We ran DFT-PBE on ZrTaCoSi2 [I-4m2, tetragonal] and found that its lattice parameter a is 3.811 angstrom, its lattice parameter c is 11.03 angstrom, its ρ is 8.027 g/cm^3, its average nearest-neighbour interatomic distance is 2.509 angstrom, its shortest center-to-vertex distance in the Co coordination polyhedron is 2.487 angstrom and its maximum distance from Co to its first-shell neighbors is 2.695 angstrom.
When Sr2HfPbO6 [P4/m, tetragonal] is calculated with r2SCANh, the calculated smallest valence-to-conduction band gap at the same k-point is 2.666 eV.
When cubic BaTiO3 [Pm-3m, cubic] (+1.5% [111] uniaxial strain) is calculated with DFT-PBEsol, the strain energy is 2.668 meV per atom and the uniaxial stress σ (positive in tension) is 4.519 GPa.
When NaBiTi2O6 [R3, rhombohedral] (-0.8% [0001] uniaxial strain) is calculated with DFT-r2SCAN, the mean lateral strain ε_lat is 0.120 %.
When WMoN2 [P-6m2, hexagonal] ((0001)-plane biaxial strain: -1.2%) is calculated with DFT-PBEsol, the density of states N(E) averaged over approximately E_F ± 0.4 eV is 0.467 states/eV per atom, the strain energy is 6.746 meV per atom and the mean biaxial stress (tension positive) is -7.844 GPa.
We ran optB88-vdW on HfZr4TiN6 [Cm, monoclinic] and found that its calculated bandgap is 0.00 eV.
We ran DFT-PBEsol on Na2TiO3 [C2/c, monoclinic] (-0.5% [001] uniaxial strain) and found that its maximum distance from Ti to its first-shell neighbors is 2.010 angstrom and its mean lateral strain ε_lat is 0.061 %.
When ZrGeSi4N8 [Pm] is calculated with GFN1-xTB (tight binding) (remark: doubtful), the directional harmonic mean hole mass ⟨1/m_h*⟩⁻¹ is 2.275 m_0.
We ran DFT-PBEsol on SnGeS2 [P4/mmm, tetragonal] and found that its elastic stiffness constant C44 is 23.71 GPa, its ν (Hill average) is 0.252, its polycrystalline longitudinal sound velocity is 4.867 km s⁻¹, its v_t (polycrystal) is 2.804 km s⁻¹ and its Debye temperature from elastic wave velocities is 333.4 K.
We ran DFT-PBEsol on Hf3Ru3As2P [P-6, hexagonal] ((11-20)-plane biaxial strain: +1.5%) and found that its density of states N(E) averaged over approximately E_F ± 0.2 eV is 0.551 states/eV per atom, its strain energy is 7.423 meV per atom and its mean biaxial stress (tension positive) is 5.253 GPa.
When MgCd2SeTe2 [P3m1, trigonal] (-0.8% [1-100] uniaxial strain) is calculated with HSE06@PBE, the calculated smallest valence-to-conduction band gap at the same k-point is 1.593 eV.
When HfZrCN [P4/mmm] is calculated with DFT-PBEsol, the density of states N(E) averaged over approximately E_F ± 0.2 eV is 0.233 states/eV per atom, the average v_F is 8.554 10⁵ m/s, the polycrystalline shear modulus in the Voigt-Reuss-Hill approximation is 195.0 GPa, the VRH-averaged elastic modulus E is 469.5 GPa, the elastic stiffness constant C11 is 513.1 GPa and the elastic stiffness constant C12 is 168.5 GPa.
We ran optB88-vdW on PdNiAs [P-62m, hexagonal] (+2.4% [11-20] uniaxial strain) and found that its density of states N(E) averaged over approximately E_F ± 0.2 eV is 0.682 states/eV per atom, its strain energy is 1.992 meV per atom and its uniaxial stress σ (positive in tension) is 1.858 GPa.
We ran DFT-PBEsol on MnNiP [P-62m, hexagonal] ((11-20)-plane biaxial strain: +1.6%) and found that its lattice parameter a is 5.831 angstrom, its lattice parameter c is 3.458 angstrom, its ρ is 7.183 g/cm^3, its average nearest-neighbour interatomic distance is 2.229 angstrom, its shortest center-to-vertex distance in the Mn coordination polyhedron is 2.287 angstrom and its maximum distance from Mn to its first-shell neighbors is 2.679 angstrom.
We ran DFT (LDA) on HfSnPtSe6 [P3m1] (+2% uniaxial strain along [1-100]) and found that its calculated bandgap is 0.00 eV.
When ZrTi3O8 [Cm, monoclinic] (uniaxially strained by +3% along [100], zero transverse strain) is calculated with PW91, the strain energy is 6.303 meV per atom and the uniaxial stress σ (positive in tension) is 5.216 GPa.
We ran DFT-PBEsol on Co2P [Fm-3m, cubic] ((001)-plane biaxial strain: +2.25%) and found that its softest optical mode frequency at q = 0 (negative if unstable) is 276.7 cm⁻¹.
When La2Pt3Pd3 [P-4m2, tetragonal] is calculated with PET-OMAD-S (machine-learned potential) (remark: without LO-TO splitting), the top zone-centre optical mode is 201 cm⁻¹.
When LaAl2GaO6 [R3, rhombohedral] (using the InAl2GaO6 cell parameters) is calculated with DFT-PBEsol, the average nearest-neighbour interatomic distance is 1.926 angstrom and the ⟨d⟩ from the La site to its 6 NNs is 2.469 angstrom.
We ran SCAN on Li2CdSn [P-6m2, hexagonal] and found that its density of states N(E) averaged over approximately E_F ± 0.2 eV is 0.451 states/eV per atom and its average v_F is 9.277 10⁵ m/s.
We ran DFT-PBE on Dy3Fe6Sn2 [Im-3m, cubic] and found that its atomic volume is 17.8 Å³ per atom.
We ran DFT-PBE on BScN2 [P-4m2, tetragonal] (remark: doubtful: the cell is unstable against strain in DFT) and found that its elastic stiffness constant C11 is 320.8 GPa, its elastic stiffness constant C12 is 94.16 GPa, its elastic stiffness constant C13 is 138.0 GPa, its elastic stiffness constant C33 is 416.7 GPa and its elastic stiffness constant C44 is -148.9 GPa.
We ran AM05 on a 2D slab of In2SeS and found that its heat of formation is -0.52 eV per atom.
We ran DFT-PBE on Au2CuGe3 [P-3m1, trigonal] (using the Au2CuSn3 cell parameters) and found that its average nearest-neighbour interatomic distance is 2.757 angstrom and its ⟨d⟩ from the Ge site to its 6 NNs is 2.855 angstrom.
When Sc6GaN7 [Immm, orthorhombic] ((001)-plane biaxial strain: -0.5%) is calculated with SevenNet-l3i5 (machine-learned potential), the atomic volume is 11.2 Å³ per atom.
When Mg2ZnO3 [P-3m1, trigonal] ((0001)-plane biaxial strain: +1%) is calculated with rigid-ion Morse (force field), the atomic volume is 11.3 Å³ per atom.
We ran DFT-PBE on Ti4ZnPbC2 [P-6m2, hexagonal] (-3% [11-20] uniaxial strain) and found that its mean lateral strain ε_lat is 0.649 %.
We ran RPBE on fergusonite LuTaO4 [C2/c, monoclinic] and found that its atomic volume is 12.3 Å³ per atom. Measurements on LuTaO4 (P2/c) find a volume of 11.92 Å³/atom (diffraction).
We ran DFT-r2SCAN on L12 LaSn3 [Pm-3m] and found that its average v_F is 6.625 10⁵ m/s, its polycrystalline shear modulus in the Voigt-Reuss-Hill approximation is 29.77 GPa, its VRH-averaged elastic modulus E is 76.67 GPa, its elastic stiffness constant C11 is 88.57 GPa, its elastic stiffness constant C12 is 45.90 GPa and its elastic stiffness constant C44 is 37.22 GPa. Measurements on LaSn3 (Pm-3m) find a Young's modulus of 64 GPa (nanoindentation), a C11 of 70.5 GPa (295 K, inelastic neutron scattering), a C12 of 42 GPa (295 K, inelastic neutron scattering) and a C44 of 33.5 GPa (295 K, inelastic neutron scattering).
When NbW2Mo3S6Se6 [P-62m, hexagonal] (+1.5% [0001] uniaxial strain) is calculated with rev-vdW-DF2, the atomic volume is 19.5 Å³ per atom.
We ran DFT-PBE on HfTiV4H8 [I-4, tetragonal] (8 GPa) and found that its atomic volume is 7.5 Å³ per atom.
We ran SevenNet-l3i5 (machine-learned potential) on Sc2ZrAs2S2 [Pmmm, orthorhombic] ((010)-plane biaxial strain: +1.5%) and found that its atomic volume is 22.1 Å³ per atom.